Calculated properties

crystal & space group & case & measured & method & remark & result \\
\hline
orthorhombic ordered Mg$_{0.5}$Zn$_{0.5}$O & Cmmm, No. 65 & (100) surface plane, 15.5-Å-thick slab & - & PBE+D3(BJ) & doubtful: it includes the strain energy of another functional's geometry & specific surface energy 3.05 J/m2 \\
GeSi5N8 & Pm & - & - & HSE06 hybrid DFT & - & calculated widest DOS gap near the Fermi level E$_{F}$ 5.662 eV; calculated highest occupied to lowest unoccupied eigenvalue gap 5.662 eV \\
2H-WSSe & P6$_{3}$mc, No. 186 & - & - & DFT-LDA & - & directionally averaged hole effective mass (harmonic mean) 0.683 m_e \\
orthorhombic Ga$_{3}$P$_{2}$As & Imm2, No. 44 & (010) surface plane, 11.7-Å-thick slab & - & DFT (PBEsol) & - & nearest-neighbor distance averaged over all atoms 2.356 Å; slab thickness between the outermost nuclei 10.18 Å; closest atom–atom distance 2.329 Å \\
AlAs & - & substitutional Be on the Al site, 1 out of 27 & - & AM05 & doubtful: it includes the strain energy of another functional's geometry & ΔE$_{sub}$ 1.43 eV \\
In5GaP3As3 & Cm & - & - & PET-OMAD-S (machine-learned potential) & - & atomic volume 25.9 Å^3/atom \\
CdH2O2 & P-3m1 & sheet, 3 layers & - & r2SCAN meta-GGA & - & electron effective mass 0.33 m_e \\
tetragonal WP & I4$_{1}$md, No. 109 & - & WP (Pnma): volume = 14.39 Å³/atom (diffraction) & DFT (PBEsol) & - & atomic volume 14.3 Å^3/atom \\